Computed values

r2SCAN run on BaIr2P2 in I4/mmm finished: volume = 20.0 Å³ per atom [measured: volume = 19.58 Å³/atom (diffraction)]
PBEsol run on Cu2SiS2Te in Imm2, #44 finished: lowest zone-centre optic mode frequency (negative when imaginary) = 69.60 cm-1
r2SCAN run on Ag3BiSe4 in C2/m (remark: without LO-TO splitting) finished: highest Γ-point phonon frequency = 190 cm-1
PBEsol run on ScZrCoZn in P4mm, #99 finished: lowest zone-centre optic mode frequency (negative when imaginary) = 124.5 cm-1
PBEsol run on CsLiTeO4 in F-43m, #216 finished: B_0 = 32 GPa
rVV10 run on Na2ThBr5Cl in Cm, #8 finished: m_h* (harmonic average over directions) = 1.233 mₑ, modulus of rigidity (Hill average) = 6.33 GPa, aggregate Young's modulus Y (VRH) = 16.40 GPa, max. Γ phonon freq. (computed cell) = 244.4 cm-1, energy of mixing ΔE_mix (reference states: Na2ThBr6 and Na2ThCl6, both in space group P-31m) = 1.364 meV atom⁻¹, Poisson's ratio (Voigt–Reuss–Hill average) = 0.296
PET-OMAD-S (machine-learned potential) run on V2AuC in R3m, #160 finished: lowest zone-centre optic mode frequency (negative when imaginary) = 96.65 cm-1
HSE06 run on Ir2Rh3Al5 in P4/mmm (remark: doubtful: it includes the strain energy of another functional's geometry) finished: E_f = -1.29 eV/atom
SevenNet-l3i5 (machine-learned potential) run on Zr4CoPd in P4/mmm, #123 finished: volume = 19.2 Å³ per atom
PBEsol run on RuPt in P4/mmm, #123, applied [100]–[001] shear of +3.6% finished: lowest zone-centre optic mode frequency (negative when imaginary) = 152.1 cm-1
HSE06 run on Pb4CdSTe4 in R-3m, at 2 GPa finished: computed smallest direct gap = 1.012 eV
rVV10 run on Hf3TeS2H3Br3 in Cm finished: B_0 = 40 GPa
PBEsol run on La2Ru4ZnSn3 in P-4m2, #115 finished: density of states within about 0.2 eV of the Fermi energy = 0.504 states/eV per atom
HSE06 run on PbSiO4 in I-4, #82 finished: volumetric mass density = 4.464 g/cm3, mean distance to the closest neighbouring atom = 1.695 Å, cell length a = 5.355 Å, lattice parameter c = 7.764 Å, average Pb-site bond length (4 nearest neighbors) = 2.030 Å
PBEsol run on TaVCu6Zn4 in I4/mmm, #139, applied [110]–[001] shear of +3.6% finished: density of states within about 0.4 eV of the Fermi energy = 0.488 states/eV per atom, energy difference ΔE with respect to the unstrained lattice = 5.114 meV atom⁻¹, tangential stress = 3.600 GPa
HSE06 run on Au4In7Pd in P-43m, #215 finished: lowest zone-centre optic mode frequency (negative when imaginary) = 13.26 cm-1
PBEsol run on AlIn3NP3 in Cm, #8, applied [100]–[010] shear of +1.2% finished: lowest zone-centre optic mode frequency (negative when imaginary) = 52.08 cm-1
HSE06 run on Hf2CuIn in P4/mmm (remark: without LO-TO splitting) finished: highest Γ-point phonon frequency = 151 cm-1
PET-OMat-S (machine-learned potential) run on ordered GaAs0.4Sb0.6 in Imm2, #44, in the unit cell of Al5As2Sb3 (remark: without LO-TO splitting) finished: highest Γ-point phonon frequency = 240 cm-1
HSE06 run on Zr5Hg in P4/mmm, #123 (remark: without LO-TO splitting) finished: highest Γ-point phonon frequency = 190 cm-1
r2SCAN run on MnO in Cmc21, #36 finished: volume = 12.8 Å³ per atom [measured: MnO (Fm-3m): volume = 10.97 Å³/atom (diffraction)]
PET-OMAD-S (machine-learned potential) run on ordered Mg0.875Hg0.125O in Cmmm, #65 finished: B_0 = 149 GPa
evGW0@r²SCAN run on Mg2CdZnTeSe3 in Pmm2, #25 finished: computed energy gap = 2.85 eV
LDA run on NiAuPb2 in P-3m1, #164, -1.2% (10-10) biaxial strain finished: density of states within about 0.2 eV of the Fermi energy = 0.543 states/eV per atom, average band velocity magnitude at E_F = 7.027 10⁵ m/s, energy difference ΔE with respect to the unstrained lattice = 2.674 meV atom⁻¹, ⟨σ_∥⟩ (tension positive) = -1.627 GPa